Computed values

1. ordered CaAu$_{5}$Al$_{0.5}$Ga$_{0.5}$ in P$\bar{4}$m2: DFT (PBEsol) volume 18.5 A^3/atom
2. ScAl6BP8 in P3m1: HISS+SOC theoretical energy band gap 1.83 eV
3. Al$_{6}$Co$_{5}$ in Immm, -0.8% uniaxial strain parallel to [100]: r2SCAN meta-GGA volume 12.1 A^3/atom
4. scheelite-type CaMoO4 in I41/a, +0.8% biaxial strain in the (100) plane: DFT (PBEsol) volume 12.9 A^3/atom; vs measured: unstrained CaMoO4 (I41/a): volume 12.98 Å³/atom (diffraction)
5. Pd$_{3}$Co$_{3}$FeMn in P4mm: MACE-MPA-0 (machine-learned potential) bulk elastic modulus 158 GPa
6. Al$_{3}$Ir$_{3}$Si in R$\bar{3}$m: DFT (PBEsol) bulk elastic modulus 210 GPa
7. AlAu$_{3}$Pd$_{3}$Ni in Ama2: r2SCAN meta-GGA energy relative to the ordered C2/c structure -19.18 meV/atom
8. PdCo2Pt5Ni2 in P2/m, -2% uniaxial strain along [100]: LDA+SOC net spin moment 0.61 μB per atom
9. Ru2Ir9Co in P4/mmm, at 1.5 GPa: SCAN+rVV10 density of states within about 0.4 eV of the Fermi energy 0.882 states/eV per atom, near-E$_{F}$ spin polarization -1.60 %, highest spin magnetic moment among all atomic sites 2.021 Bohr magnetons
10. MgZrCuRh in P-42m: r²SCAN+rVV10 volume 16.2 A^3/atom
11. ordered ZrPtSn$_{0.25}$Ge$_{0.25}$Si$_{0.5}$ in Pm: PBE0-1/3 theoretical energy band gap 2.59 eV
12. Ca2CrO4 in I4/mmm: r2SCAN meta-GGA density of states within about 0.2 eV of the Fermi energy 0.359 states/eV per atom, near-E$_{F}$ spin polarization 100 %, highest spin magnetic moment among all atomic sites 1.942 Bohr magnetons
13. In$_{4}$N$_{3}$P in Cc: WC (remark: doubtful: it includes the strain energy of another functional's geometry) energy relative to the ordered Pm structure 3.307 meV/atom
14. ordered Sr$_{0.75}$Ca$_{0.25}$S in P4/mmm: r2SCAN meta-GGA direction-averaged hole mass m$_{h}$ (harmonic mean) 0.555 m0, Hill-averaged shear modulus G$_{H}$ 36.58 GPa, Young's modulus (Voigt–Reuss–Hill average) 89.58 GPa, elastic stiffness coefficient c$_{11}$ 100.1 GPa, elastic stiffness coefficient c$_{12}$ 42.46 GPa
15. Li$_{9}$NSe$_{3}$ in Pm$\bar{3}$m: r2SCAN meta-GGA lowest photon energy hν with α ≥ 10 μm⁻¹ 4.277 eV, R(589 nm) 14.85 %, n(589 nm) 2.254, extinction coefficient at 589 nm 0.000, n(193 nm) 2.204, extinction coefficient at 193 nm 1.722
16. Mn2FeSi in I4/mmm: DFT-LDA net spin moment 0.51 μB per atom